α-sodium iridate / B3LYP / length of lattice vector a: 5.510 angstrom / lattice constant b: 9.496 angstrom / lattice parameter c: 5.628 angstrom / lattice parameter β: 109.44 °; vs observed: a = 5.43, b = 9.4, c = 5.61 Å (single crystal, single-crystal XRD, on the paper's own axes)
Pb$_3$Bi(PO$_4$)$_3$ in Cc / BLYP / length of lattice vector a: 10.747 angstrom / lattice constant b: 15.181 angstrom / lattice parameter c: 9.290 angstrom / lattice parameter β: 125.31 °
ZrTe$_3$O$_8$ in Ia$\bar{3}$ / r2SCAN+D3 / length of lattice vector a: 11.269 angstrom; vs observed: a = 11.308 Å (293 K, diffraction)
orthorhombic I in Cmce / BLYP (remark: it relaxed far from the starting structure) / length of lattice vector a: 16.907 angstrom / lattice constant b: 4.985 angstrom / lattice parameter c: 10.010 angstrom; vs observed: a = 7.159, b = 4.691, c = 9.801 Å (100 K, diffraction, on the paper's own axes)
defect chalcopyrite zinc indium telluride / MS2 / length of lattice vector a: 6.155 angstrom / lattice parameter c: 12.391 angstrom; vs observed: a = 6.122, c = 12.24 Å (defect chalcopyrite, 298 K)
cubic Laves phase LuAl$_2$ in Fd$\bar{3}$m / OFR2 / length of lattice vector a: 7.667 angstrom; vs observed: a = 7.742 Å (powder XRD)
strontium hydroxide (Sr(OH)$_2$) in Pnma / r2SCAN0 / length of lattice vector a: 9.812 angstrom / lattice constant b: 3.904 angstrom / lattice parameter c: 6.027 angstrom
tausonite (STO) / PBE+D3 / length of lattice vector a: 3.910 angstrom; vs observed: a = 3.9 Å (cubic)